Compound; Symmetry; Case; Functional; Remark; Result; lab value
La2ZnTi3O10; I-4m2; +1.6% biaxial strain in the (110) plane, other dimensions held; PBE; -; "avg. NN distance rNN 2.005 angstrom; minimum first-shell coordination distance d_min of O 1.813 angstrom; first-shell O bond distance (max.) 1.994 angstrom"; -
InGaAl2Se6; No. 8; -; PBE; doubtful: it includes the strain energy of another functional's geometry; E_f -0.6 eV/atom; -
Sr2ZrHfS6; No. 164; pressurized to 4.5 GPa; PBEsol; -; "lattice parameter a 6.467 angstrom; cell parameter along the c axis 5.945 angstrom; mass density 4.914 g/cm^3; avg. NN distance rNN 2.637 angstrom; mean distance d_avg of the 6 nearest atoms from the Hf site 2.484 angstrom"; -
NaScO2; No. 12; lattice parameters set to NaVO2 values; PBEsol; -; "avg. NN distance rNN 2.105 angstrom; mean distance d_avg of the 6 nearest atoms from the Sc site 2.049 angstrom"; -
InGaAl2O6; No. 8; +1.5% (010) biaxial strain, out-of-plane dimension fixed; LDA; -; theoretical band-gap energy 2.5 eV; -
ZnB4In; No. 47; -; optB88-vdW; -; volume 11 Å³ per atom; -
wurtzite InSb; -; (11-20) plane strained biaxially by +3%; PBE; -; "lattice parameter a 4.766 angstrom; cell parameter along the c axis 7.934 angstrom; mass density 5.159 g/cm^3; avg. NN distance rNN 2.896 angstrom; minimum first-shell coordination distance d_min of Sb 2.896 angstrom; first-shell Sb bond distance (max.) 2.945 angstrom"; "InSb (P63mc): a = 4.571, c = 7.522 Å (nanostructure, X-ray diffraction); unstrained InSb (cubic, F-43m): density 5.775 g/cm³ (300 K)"
rock-salt ScN; No. 225; (001) plane strained biaxially by -1%; PBE; -; "strain energy per atom 3.384 meV atom⁻¹; mean biaxial stress (tension positive) -4.607 GPa"; -
Ga3PAs2; Imm2; -2.25% uniaxial strain along [001]; PET-OMAD-S (machine-learned potential); without LO-TO splitting; ω_max(Γ) 354 cm^-1; -
SmOCl; P4/nmm; +1.6% biaxial strain in the (110) plane; PBEsol; -; out-of-plane strain ε⊥ for the (110) orientation -1.027 %; -
Al3PAs2; No. 156; -; PBE+D3(BJ); -; theoretical band-gap energy 1.4 eV; -
scheelite-type CeAsO4; -; -; PBEsol; -; volume 13 Å³ per atom; CeAsO4 (P21/c): volume 13.64 Å³/atom (293 K, diffraction)
PbCl2; -; 2D sheet, uniaxially strained by +0.5% along a shortest lattice vector; PBEsol; -; E_vac − E_VBM 7.3 eV; -
2H-CuInO2; P63/mmc; +3.6% biaxial strain in the (0001) plane; PBE; -; out-of-plane strain ε⊥ for the (0001) orientation -2.185 %; -
Be3Zn3S4Se2; No. 8; uniaxially strained by -0.5% along [001]; GLLB-SC; -; hole eff. mass (directional harmonic avg.) 0.473 mₑ; -
Co3Pt2Ni3; P4mm; -; r2SCAN; doubtful: it includes the strain energy of another functional's geometry; E_f -0.1 eV/atom; -
Hf3SnSe2S6; -; sheet; PBEsol; -; "lattice parameter a 7.329 angstrom; cell length b 12.66 angstrom; avg. NN distance rNN 2.564 angstrom; vertical height h between the lowest and highest atoms 3.285 angstrom; minimum first-shell coordination distance d_min of Hf 2.533 angstrom; first-shell Hf bond distance (max.) 2.674 angstrom"; -
TiWO5; No. 38; +3.6% (001) biaxial strain, out-of-plane dimension fixed; PBEsol; -; "avg. NN distance rNN 1.924 angstrom; minimum first-shell coordination distance d_min of W 1.825 angstrom; first-shell W bond distance (max.) 1.987 angstrom"; -
Ge3Sn; No. 187; -; r2SCAN; -; lowest q = 0 optical phonon frequency ν_opt (minus sign if imaginary) 39.07 cm^-1; -
IrNi2CuAl2; No. 115; -; PBEsol; -; volume 15 Å³ per atom; -
YPtBi; F-43m; +0.8% uniaxial strain along [001]; PBEsol; -; lowest q = 0 optical phonon frequency ν_opt (minus sign if imaginary) 114.6 cm^-1; -
MnFe3; No. 12; (001) plane strained biaxially by +2%; PET-OMat-S (machine-learned potential); -; volume 11 Å³ per atom; -
InGaP2; P3m1; +5.4% shear strain between [1-100] and [11-20]; GFN1-xTB (tight binding); -; "strain energy per atom 7.260 meV atom⁻¹; shear stress component 1.800 GPa"; -
Cs2AuInCl6; No. 31; pressurized to 4 GPa; PET-OMat-S (machine-learned potential); -; volume 27 Å³ per atom; -
ferrite (Fe); -; -; WC; -; "DOS within ~0.2 eV of EF 0.967 states/eV per atom; mean Fermi velocity ⟨vF⟩ 4.047 10⁵ m/s; DOS spin polarization near EF 46.34 %; largest single-site spin moment (m_max) 2.177 Bohr magnetons"; ordered moment 2.2 μB (for Fe, polarized neutron diffraction)
SnGeSi4As8; Pm; -; PBE; -; E_f 0.2 eV/atom; -
Pb2HfTiO6; No. 99; -; r2SCAN; doubtful; "cell parameter along the c axis 4.210 angstrom; shortest Pb–X distance (X any atom) 2.543 angstrom"; -
GeSnO4; No. 115; -; PBE; -; "mass density 6.314 g/cm^3; avg. NN distance rNN 1.938 angstrom; lattice parameter a 3.416 angstrom; cell parameter along the c axis 5.754 angstrom; mean distance d_avg of the 4 nearest atoms from the Ge site 1.896 angstrom"; -
SnGeSe2; No. 8; -; LDA; -; mean distance d_avg of the 6 nearest atoms from the Se site 2.863 angstrom; -
CoPdTe4; P2/m; -1.6% biaxial strain in the (001) plane; PET-OMat-S (machine-learned potential); -; "strain energy per atom 2.897 meV atom⁻¹; mean biaxial stress (tension positive) -1.223 GPa"; -
HfTi7Si8; No. 6; (001) plane strained biaxially by -4.5%; PBEsol; -; volume 14 Å³ per atom; -
Nb3ReS8; No. 160; -; PBE+D3(BJ); -; "mass density 5.581 g/cm^3; avg. NN distance rNN 2.414 angstrom; lattice parameter a 6.497 angstrom; cell parameter along the c axis 17.61 angstrom; mean distance d_avg of the 6 nearest atoms from the Re site 2.402 angstrom"; -